{"compound": "CrAu4", "space_group": "I4/m, No. 87", "system": "lattice fixed to that of TiAu4", "method": "GGA-PBE", "net spin moment [μ_B/atom]": 0.76}
{"compound": "NaFeAs", "space_group": "P4/nmm", "system": "-1.2% biaxial strain in the (001) plane", "method": "GGA-PBE", "DOS within ~0.2 eV of E_F [states/eV per atom]": 0.525}
{"compound": "MgSiN2 (magnesium silicon nitride)", "space_group": "P3m1, No. 156", "method": "GGA-PBE", "bulk modulus [GPa]": 148, "observed": "MgSiN2 (Pna21): bulk modulus 184 GPa (powder)"}
{"compound": "TaNbS2Se2", "system": "freestanding sheet, uniaxial strain ε_xx = +2%, x ∥ shortest lattice vector", "method": "r²SCAN", "DOS within ~0.2 eV of E_F [states/eV per atom]": 0.484}
{"compound": "YSc2AlN4", "space_group": "P2/m, No. 10", "system": "uniaxial strain ε = -4.5% along [010]", "method": "HSE", "calculated VBM–CBM gap [eV]": 1.13}
{"compound": "Sn (tin)", "space_group": "Immm, No. 71", "system": "at a pressure of 1 GPa", "method": "GGA-PBE", "mean atomic volume [Å^3/atom]": 27.4, "observed": "Sn (I41/amd) at ambient pressure: volume 27.06 Å³/atom (298 K, diffraction)"}
{"compound": "MgZnO2", "space_group": "R-3m, No. 166", "system": "uniaxial strain ε = -1% along [1-100]", "method": "rigid-ion Morse (force field)", "remark": "without LO-TO splitting", "highest phonon wavenumber at q = 0 (without LO–TO splitting) [cm^-1]": 710}
{"compound": "AsRuO3", "space_group": "R3m, No. 160", "system": "(0001) biaxial strain, ε = -1.6%", "method": "LDA", "DOS within ~0.2 eV of E_F [states/eV per atom]": 0.620, "strain energy [meV per atom]": 4.128, "average in-plane normal stress (+ tensile, − compressive) [GPa]": -3.128}
{"compound": "NaZnP", "space_group": "P4/nmm, No. 129", "system": "uniaxial strain ε = -3% along [001]", "method": "PBE+D3", "strain energy [meV per atom]": 4.957, "applied uniaxial stress (σ > 0 for tension) [GPa]": -2.731}
{"compound": "SnSi2C3", "space_group": "P3m1, No. 156", "system": "(0001) biaxial strain, ε = -1%", "method": "GGA-PBE", "remark": "without LO-TO splitting", "highest phonon wavenumber at q = 0 (without LO–TO splitting) [cm^-1]": 876}
{"compound": "InS", "system": "sheet, on the lattice of InSe", "method": "SCAN", "E_vac − E_CBM [eV]": 4.89}
{"compound": "GeO2 (germanium dioxide)", "space_group": "C2221, No. 20", "system": "(001) biaxial strain, ε = -1%", "method": "GGA-PBEsol", "longest O–neighbour distance in the first coordination sphere [Å]": 1.756, "strain component in the direction normal to (001) [%]": 0.446}